With r2SCAN+rVV10, we obtain for marcasite-type FeSe2 in Pnnm a lattice constant a of 4.765 Å, a lattice constant b of 5.739 Å and a lattice constant c of 3.569 Å. As measured, it has a = 4.8 Å (oP6, on the paper's own axes).
With r2SCANh, we obtain for LaTe$_3$ (lanthanum tritelluride) in No. 63 an energy of formation of -1.3 eV per atom.
With r2SCAN+D3, we obtain for spessartine garnet Mn$_3$Al$_2$Si$_3$O$_{12}$ (remark: D3 may have made this false) a spin moment of Mn of 4.31 μB.
With B3LYP, we obtain for BaFeF$_4$ in No. 36 a computed band gap of 4.1 eV.
Calculations on monoclinic perovskite bismuth manganese trioxide in No. 15 with r2SCAN+D4 yield a net moment of 0.8 μB per atom. Experimentally, it has a saturation moment per atom of 0.72 μB (monoclinic distorted perovskite, ceramic, 5 K, magnetometry).
Calculations on LaRu$_4$Sb$_{12}$ in No. 204 with BEEF-vdW yield an energy of formation of -0.3 eV per atom.
Calculations on Mn2ZnAs2 in P-3m1 with B3LYP (remark: in its own antiferromagnetic order) yield a net moment of 0.0 μB per atom.
With r2SCAN+U, we obtain for O3-lithium cobalt dioxide a highest phonon at Γ with LO-TO splitting of 712 cm⁻¹.
Calculations on hexagonal MnPtGa in P63/mmc with r2SCANh yield a net moment of 1.4 μB per atom. Measurements on it find a saturation moment per atom of 1.05 μB (Ni2In type, powder, magnetometry).
Calculations on Mn$_3$Sn in No. 194 with revPBE+D3 yield a bulk modulus of 126 GPa. Measurements on it find a bulk modulus of 64.5 GPa (hexagonal kagome, antiferromagnetic, single crystal, 300 K, resonant ultrasound spectroscopy).
Calculations on 1T-ZrSe2 in P-3m1 with DFT (PBEsol) yield an energy of formation of -1.3 eV per atom.
Calculations on rock salt lanthanum monoselenide in No. 225 with r2SCAN+D4 yield a lattice constant a of 6.088 Å. As measured, it has a = 6.066 Å (NaCl type).
With DD-r2SCANH with spin-orbit coupling, we obtain for Rb$_3$Ta$_2$AsS$_{11}$ in No. 9 (on the r2SCAN+rVV10 structure) a computed band gap of 3.3 eV. Measurements on Rb3Ta2AsS11 (Cc) find an optical gap of 2.21 eV (powder, electronic absorption spectroscopy).
With B3LYP, we obtain for YbB$_6$ (ytterbium hexaboride) in No. 221 an energy of formation of -0.5 eV per atom.
Calculations on huebnerite manganese tungsten oxide with HSE06+D3 (remark: D3 may have made this false; near a switch in D3) yield an isotropic shear modulus of 57.3 GPa, an isotropic Young's modulus of 152 GPa, an isotropic Poisson's ratio of 0.327, an elastic constant C11 of 218 GPa, an elastic constant C12 of 103 GPa and an elastic constant C13 of 115 GPa.
Calculations on vacancy-ordered double perovskite Cs2TeBr6 in Fm-3m with B3LYP yield a computed least direct gap of 3.40 eV.
With HSE06 hybrid DFT, we obtain for CsBa$_2$SnS$_4$Cl in No. 14 a volume of 32 Å³ per atom. In the lab, CsBa2SnS4Cl (P21/c) shows a volume of 30.44 Å³/atom (153 K, diffraction).
With OFR2, we obtain for MnP-type platinum monogermanide in No. 62 a volume of 16 Å³ per atom. Experimentally, it has a volume of 16.08 Å³/atom (diffraction).
Calculations on pyrophanite (manganese metatitanate) with DFT-LDA (remark: without LO-TO splitting) yield a top optical phonon of 627 cm⁻¹. In experiments on it, the highest zone-centre phonon is 684 cm⁻¹ (ilmenite, ceramic, 300 K, Raman spectroscopy).
Calculations on O3-LiVO$_2$ with PBE0 yield a computed least direct gap of 3.84 eV.
Calculations on CaTi2O4-type magnesium chromite with HSE06 hybrid DFT yield an isotropic shear modulus of 106 GPa, an isotropic Young's modulus of 270 GPa, an isotropic Poisson's ratio of 0.280, an elastic constant C11 of 414 GPa, an elastic constant C12 of 115 GPa and an elastic constant C13 of 73.1 GPa.
With PBE0, we obtain for AgVO$_2$(IO$_3$)$_2$ in No. 56 a computed least direct gap of 3.80 eV.
With r2SCAN+D4, we obtain for ferrous aluminate spinel a spin moment of Fe of 3.23 μB.
With r2SCAN+rVV10, we obtain for anti-CdI2-type ditantalum carbide an energy of formation of -0.7 eV per atom. As measured, Ta2C (P-3m1) has a formation enthalpy of -51 kcal/mol, or -0.737 eV/atom (298 K).
With HSE06 hybrid DFT, we obtain for Li$_3$Al$_2$ in No. 166 a lattice constant a of 4.433 Å and a lattice constant c of 14.177 Å. When Li3Al2 (R-3m) is measured, a = 4.482, c = 14.18 Å (powder X-ray diffraction).
Calculations on Li$_3$NiCoMnO$_6$ in No. 5 with DFT (PBE) (remark: the highest of several in any direction) yield a LO phonon at Γ of 610 cm⁻¹.
Calculations on TbVO$_4$ (terbium orthovanadate) in No. 141 with vdW-DF-cx yield an energy of formation of -3.1 eV per atom.
Calculations on C15 ZrV$_2$ with vdW-DF2 yield a volume of 17 Å³ per atom. Experiment gives it a volume of 17.23 Å³/atom (diffraction).
Calculations on BaY$_2$CuO$_5$ (Y-211) in No. 62 with revPBE (remark: of the electrons alone, at long wavelengths) yield a refractive index of 2.46 and a birefringence of 0.442.
With r2SCAN meta-GGA, we obtain for tetragonal Mn2B in I4/mcm a net moment of 0.0 μB per atom.
Calculations on RbPb$_2$Cl$_5$ in No. 14 with optB88-vdW yield a volume of 28 Å³ per atom.
Calculations on chalcopyrite cadmium tin diarsenide with MS2 yield a longitudinal speed of sound of 3.88 km/s, a transverse speed of sound of 2.06 km/s and a Debye temperature of 222 K. In the lab, CdSnAs2 (I-42d) shows a transverse speed of sound of 2.06 km/s and a Debye temperature of 234.4 K (T -> 0 K).